{"formula": "Ti2SiO6", "sg": "P42/mnm", "xc": "r2SCAN", "E_form [eV per atom]": -3.12}
{"formula": "Mo2Si2N5", "sg": "P63/mmc", "xc": "r2SCAN", "E_form [eV per atom]": -0.94}
{"formula": "α-disodium molybdate", "xc": "r2SCAN", "E_form [eV per atom]": -2.24, "measured": "formation enthalpy -1468 kJ/mol (298.15 K, solution calorimetry)"}
{"formula": "nickel monohydride", "sg": "F-43m", "xc": "PBE", "E_form [eV per atom]": -0.02, "measured": "NiH (Fm-3m): formation enthalpy -4.4 kJ/mol"}
{"formula": "LiNaSe", "sg": "Pnma", "xc": "r²SCANh", "E_form [eV per atom]": -1.39}
{"formula": "P2Se3", "sg": "Cm", "xc": "vdW-DF3-opt2", "E_form [eV per atom]": 0.02}
{"formula": "tantalum oxide trifluoride", "sg": "Cmcm", "xc": "r2SCAN", "E_form [eV per atom]": -3.42}
{"formula": "AsHCl2", "sg": "P212121", "xc": "r²SCAN+D4", "E_form [eV per atom]": -0.55}